First-principles data

[LDA] sellaite (magnesium fluoride), Au(Mg) defect, under +1.5% of biaxial strain in the (001) plane, 1 in 8 (remark: doubtful: it includes the strain energy of another functional's geometry): substitutional energy = 9.55 eV
[PBE] InN₂Y(110) surface [P4/mmm, #123], 7.2 Å film (remark: doubtful): average DOS within approximately ±0.2 eV of the Fermi level = 0.078 states/eV per atom
[rigid-ion Morse (force field)] ordered Sn₀.₅Si₀.₅O₂ [P4̄2₁m, #113]: V/N = 10.1 Å³/atom
[LDA] Al₂AsGa₂Sb₃ [Pm, #6] (remark: doubtful: the gap is so narrow that the bands may be inverted): effective mass of electrons = 0.06 m₀
[WC] Ge₃MgMn₆Sn₃ [P6̄m2, #187]: magnetic moment per atom = 1.06 μB/atom
[PBE+D3(BJ)] Bi3SbO4Br4 [I4mm]: calculated density = 7.582 g/cm^3, ⟨d_NN⟩ = 2.558 Å, cell length a = 5.518 Å, unit-cell edge length c = 16.29 Å, mean Bi–neighbor distance (4 nearest neighbors) = 2.358 Å, mean Sb–neighbor distance (4 nearest neighbors) = 2.212 Å
[PBEsol] LiMnO2 [P2/c]: cell length a = 2.772 Å, cell parameter along the b axis = 5.687 Å, unit-cell edge length c = 5.328 Å
[r2SCAN+rVV10] Cr₂In(101) surface [I4/mmm, #139], 8.6 Å film: average DOS within approximately ±0.2 eV of the Fermi level = 0.656 states/eV per atom
[r2SCAN] C₂GaV [P3m1, #156], Ge(Ga) defect (4-fold site), 1 in 8: substitutional energy = -0.35 eV
[SevenNet-0 (machine-learned potential)] As₃Ga₂In(100) surface [Imm2, #44], 4.1 Å film: surface formation energy = 0.38 J m-2
[PBE] NbPS [Immm], (001) surface, 6.0 Å film: work function = 5.06 eV
[LDA+U] ZnGeO₃ (zinc metagermanate) [C2/c, #15]: theoretical VBM–CBM gap = 2.06 eV
[PBEsol] AgSrZn₂(110) surface [P4/mmm, #123], 4.9 Å film: surface formation energy = 0.49 J m-2
[PW91] PbF₂ (lead difluoride) [P2₁2₁2₁, #19], (001) surface, 12.1 Å film: theoretical VBM–CBM gap = 4.11 eV; vs experiment: bulk PbF2 (CaF2 type, Fm-3m): band gap = 5.0 eV (approximate)
[rev-vdW-DF2] ordered In₀.₇₅Al₀.₂₅Se [P3m1, #156]: theoretical VBM–CBM gap = 0.63 eV
[PET-OMAD-S (machine-learned potential)] ordered AgCl₀.₆Br₀.₄ [Immm, #71]: bulk modulus K = 54 GPa
[revPBE] BiLaO₆Sc₂ [R3, #146], Zr(Sc) defect (site 2 of 2), 12.5% Zr: total spin moment m_s of the cell = 1 μB, largest local magnetic moment (spin contribution) = 0.524 μB
[PBEsol] Cs₂GeF₆ (cesium hexafluorogermanate) [P3̄m1, #164]: V/N = 17.9 Å³/atom; vs experiment: Cs2GeF6 (Fm-3m): volume = 20.18 Å³/atom (diffraction)
[optB88-vdW] Hf₂O₈SnTi [Immm, #71]: direction-averaged hole mass m_h (harmonic mean) = 1.910 m₀
[r2SCAN] AgLi, (110)-oriented film, about 13 Å thick, with Zr for the outermost Li: work function = 3.43 eV
[rev-vdW-DF2] Se₂Te₂TiW [P6̄m2, #187]: average DOS within approximately ±0.4 eV of the Fermi level = 0.487 states/eV per atom
[PBE+D3(BJ)] ordered W₀.₅Mo₀.₅S₂ [R3m, #160], Oᵢ× defect, 24-atom cell: maximum host-atom displacement = 0.456 Å
[rev-vdW-DF2] BaSnF₄ (barium tetrafluorostannate) [P4/nmm, #129], V(F)× defect (next to 4 Ba), 24-atom cell (remark: doubtful: the moment doesn't fit the electron count, so bands are partly filled on this k-mesh): total spin moment m_s of the cell = 0.555 μB, largest local magnetic moment (spin contribution) = 0.080 μB
[PBE] Li2HCl [R-3m], (11-20) surface, 5.0 Å film (remark: doubtful: it includes the strain energy of another functional's geometry): surface formation energy = 0.37 J m-2
[SevenNet-l3i5 (machine-learned potential)] Al₂CoNi₂Ti(010) surface [Amm2, #38], 6.2 Å film: surface formation energy = 1.58 J m-2
[PBEsol] B2 CoAl [Pm-3m], (110) surface, 12.0 Å film: average DOS within approximately ±0.2 eV of the Fermi level = 0.508 states/eV per atom
[PET-OMat-S (machine-learned potential)] ordered InAs₀.₅Sb₀.₅(112̄0) surface [P3m1, #156], 9.0 Å film: surface formation energy = 0.32 J m-2
[HSEsol] As₂K₄Zn [R3̄m, #166], Liᵢ× defect, 28-atom cell: theoretical width of the largest electronic gap close to E_F = 0.855 eV, theoretical gap between the highest occupied and lowest unoccupied levels = 0.000 eV, largest local magnetic moment (spin contribution) = 0.014 μB
[r2SCAN] HfZrO4 [Pmmn], (010) surface, 5.4 Å film: ionization potential = 4.94 eV
[GFN1-xTB (tight binding)] ordered In₀.₅Ga₀.₅N [Pmn2₁, #31]: G_H = 38.11 GPa, E_VRH = 99.72 GPa, Poisson's ratio (Voigt–Reuss–Hill average) = 0.308, empirically estimated Vickers hardness = 5.755 GPa, polycrystalline longitudinal elastic wave velocity v_l = 4.819 km s⁻¹, transverse wave speed c_T in a polycrystalline solid = 2.537 km s⁻¹
[LDA] GeSb₂Se₄ [R3m, #160], nanosheet, 2 layers (remark: doubtful): work function = 4.80 eV
[r2SCAN] Al₄Sr [I4/mmm, #139], V(Sr)× defect, 25-atom cell, Sr-rich: formation energy E_f = 2.84 eV